First-principles data

When MgIrZn (Amm2, No. 38) is calculated with DFT-PBEsol, the volume is 14.5 Å³ per atom.
We ran DFT-PBEsol on HfTiCr4 (Pmma, No. 51) ((2+2) SL) and found that its volume is 13.7 Å³ per atom.
We ran WC on Ag2CuNi (Cmm2, No. 35) ((2+2) SL) and found that its volume is 13.9 Å³ per atom.
We ran DFT (r2SCAN) on germanium arsenide (GeAs) (I4mm, No. 107) and found that its volume is 20.4 Å³ per atom.
When A15 Mo3Ge is calculated with PET-MAD-S 1.6 (machine-learned potential), the volume is 15.1 Å³ per atom.
When Mo4Fe (I4/m) is calculated with SevenNet-l3i5 (machine-learned potential), the volume is 15.0 Å³ per atom.
When SrFeO2 (Cmcm, No. 63) is calculated with DFT-PBEsol (remark: doubtful), the volume is 13.9 Å³ per atom. Experimentally, SrFeO2 (P4/mmm) has a volume of 13.84 Å³/atom (diffraction).
When LuNbCo4 (F-43m, No. 216) is calculated with MACE-MPA-0 (machine-learned potential), the volume is 13.8 Å³ per atom.